* 2H-copper gallium oxide: DFT (LDA) mean atomic volume 10.6 Å3/atom [lab value: CuGaO2 (R-3m): volume 11.32 Å³/atom (diffraction)]
* Cd2SSe in P3m1, +1% uniaxial strain along [11-20]: PET-MAD-S 1.6 (machine-learned potential) mean atomic volume 27.1 Å3/atom